Simulation summary

Crystal	Space group	System	experimental value	Functional	Remark	Result
Bi2Cu2O2SSe	#99	-	-	MACE-MPA-0+D3(BJ) (machine-learned potential)	-	shear modulus (Hill average) 34.15 GPa; Young's modulus (Hill average) 91.16 GPa; elastic constant C11 156.0 GPa; elastic constant C12 75.96 GPa; elastic constant C13 67.69 GPa; elastic constant C33 109.3 GPa
Co5Ir	#12	-	-	SevenNet-l3i5 (machine-learned potential)	-	energy of formation 0.0 eV per atom
Y3MnAl3Si2	P-62m	-	-	r²SCAN	-	energy of formation -0.7 eV per atom
CuPbS3	#11	on the lattice of CuGeS3	-	HSE	-	calculated band gap 0.0 eV
antiferrodistortive O3SrTi	-	+1.5% biaxial strain in the (110) plane, other dimensions held	unstrained O3SrTi (perovskite, I4/mcm): band gap 3.26 eV (single crystal, 3 K, optical absorption)	HSE	-	calculated band gap 3.3 eV
Br2Pd	#205	-	Br2Pd (C2/c): volume 27.39 Å³/atom (diffraction)	BEEF-vdW	-	volume 24 Å³ per atom
BaFeO6Se	#5	spins parallel	-	optPBE-vdW	-	largest spin moment on one atom 1.644 μB
HfInRhRu	#131	-	-	r²SCAN	-	calculated band gap 0.0 eV
chalcopyrite-type GeP2Zn	-	-	hole mass 0.5 m_e (260 to 430 K, transport)	WC	-	hole mass (harmonic mean over directions) 0.195 m_e
Co2Rh3	#65	-	-	r²SCAN	doubtful; without LO-TO splitting	top optical phonon 311 cm⁻¹
Gd4PSnTe2	#74	C2/m order with 62% unlike pairs	-	GGA-PBEsol	-	Poisson's ratio (Hill average) 0.252; longitudinal speed of sound in a polycrystal 3.829 km/s; transverse speed of sound in a polycrystal 2.205 km/s; elastic Debye temperature 240.9 K
Zr3SSe2Te3	P3m1	-	-	HSE	-	calculated band gap 0.0 eV
C14H4S12	#2	-	-	MS0	doubtful: it includes the strain energy of another functional's geometry	energy of formation 0.3 eV per atom
Cd4MgSe2Te3	#160	-	-	r²SCAN+D4	doubtful: it includes the strain energy of another functional's geometry	energy of formation -0.7 eV per atom
Cd3S4Se4Zn5	#156	-	-	r²SCAN	-	calculated band gap 1.2 eV
Al4O12Ti2Zr	#148	+1.5% uniaxial strain along [11-20]	-	GGA-PBEsol	-	hole mass (harmonic mean over directions) 1.337 m_e; energy relative to the unstrained cell 1.968 meV/atom; uniaxial stress, positive in tension 4.370 GPa
Na2O4ScTi	#10	-	-	LAK	-	spin polarisation near the Fermi level 99.75 %; largest spin moment on one atom 0.818 μB
AsIn4Sb3	#7	-	-	MACE-MPA-0 (machine-learned potential)	-	shear modulus (Hill average) 17.55 GPa; Young's modulus (Hill average) 46.27 GPa; highest zone-centre vibration of the computed cell 193.9 cm⁻¹; energy relative to the Pmm2 order 1.232 meV/atom; Poisson's ratio (Hill average) 0.318; Vickers hardness (empirical estimate) 2.650 GPa
AgFeO6Ta	#149	-	-	MACE-MPA-0 (machine-learned potential)	-	elastic constant C44 11.89 GPa; Poisson's ratio (Hill average) 0.429; longitudinal speed of sound in a polycrystal 4.167 km/s; transverse speed of sound in a polycrystal 1.471 km/s; elastic Debye temperature 216.8 K
ZrFeSb	P63mc	-	-	GGA-PBEsol	-	energy of formation -0.5 eV per atom
Co5MoTi6	#71	-	-	SevenNet-0 (machine-learned potential)	without LO-TO splitting	top optical phonon 253 cm⁻¹
TaMoRu3Co3	P-4m2	-	-	GGA-PBEsol	-	energy of formation -0.1 eV per atom
Sn2Cd3Se3Te2	R-3m	-	-	r²SCAN	-	density 6.622 g/cm³; mean distance to the nearest neighbour 2.970 Å; lattice constant a 4.249 Å; lattice constant c 51.33 Å; mean distance from the Cd site to its 6 nearest neighbours 2.983 Å
As3KZn4	#123	-	-	PBEsol+D3	doubtful: the gap is so narrow that the bands may be crossed or inverted	calculated band gap 0.0 eV